Simulation summary

| Formula | Symmetry | System | Method | Volume [Å³ per atom] | expt. |
|---|---|---|---|---|---|
| cubic PdSb (palladium antimonide) | F-43m | - | GGA-PBE | 27 | PdSb (P63/mmc): volume = 20.10 Å³/atom (diffraction) |
| monoclinic tantalum niobium oxide (TaNbO5) | Cm | - | SevenNet-0 (machine-learned potential) | 14 | - |
| hcp Mg | P63/mmc | - | MEAM (force field) | 23 | volume = 23.24 Å³/atom (diffraction) |
| tetragonal magnesium zinc oxide (MgZn4O5) | I-4m2 | at 5 GPa | r²SCAN | 11 | - |
| tetragonal In3PSb2 | I-4m2 | - | GGA-PBEsol | 31 | - |
| monoclinic strontium cobalt tungstate | - | - | PBE+U | 13 | volume = 12.39 Å³/atom (diffraction) |
| monoclinic PdPt3GeSi3 | Pm | - | rev-vdW-DF2 | 16 | - |
| β-quartz germanium oxide | P6222 | - | GGA-PBEsol | 16 | GeO2 (P42/mnm): volume = 9.23 Å³/atom (diffraction) |
| monoclinic sodium manganese thallium oxide (NaMn6TlO12) | P2 | - | PBE+U | 14 | - |
| cubic antiperovskite Na3OI | - | - | RPBE | 23 | - |
| tetragonal AgScOSe | I41md | - | GGA-PBEsol | 17 | - |
| δ-WN | P-6m2 | +1.6% uniaxial strain along [1-100] | LDA | 10 | unstrained WN (P-6m2): volume = 10.23 Å³/atom (diffraction) |
| tetragonal lead mercury sulfide (PbHgS2) | P-4m2 | - | GGA-PBE | 31 | - |
| monoclinic intermetallic Ni2AgCu3 | Pm | - | GGA-PBE | 13 | - |
| rhombohedral GeSb2Se2Te2 | R-3m | -1.5% isotropic strain within the (0001) plane | GGA-PBEsol | 26 | - |
| Na3As-type sodium antimonide | - | - | vdW-DF-cx | 30 | volume = 29.48 Å³/atom (diffraction) |